Simulation summary

4H-germanium, +1.5% equibiaxial strain in (0001) by PBEsol => unit-cell parameter a 4.062 Å, lattice parameter c 13.05 Å, calculated density 5.175 g/cm3, mean nearest-neighbor separation 2.465 Å, minimum first-shell distance around Ge 2.453 Å, longest Ge bond length in the first coordination shell 2.479 Å; vs experiment: unstrained Ge (4-layer polytype, P63/mmc): a = 3.99, c = 13.107 Å (powder X-ray diffraction refinement); unstrained Ge (cubic, Fd-3m): density 5.33 g/cm³ (298 K)